Calculated properties

boron nitride (BN) in #187, +1.5% [0001] uniaxial strain; r2SCAN+rVV10; volume 9 Å³ per atom [observed: unstrained BN (F-43m): volume = 5.91 Å³/atom (diffraction)]
MgHg3SeTe3 in R3m; PET-MAD-S 1.6 (machine-learned potential); volume 33 Å³ per atom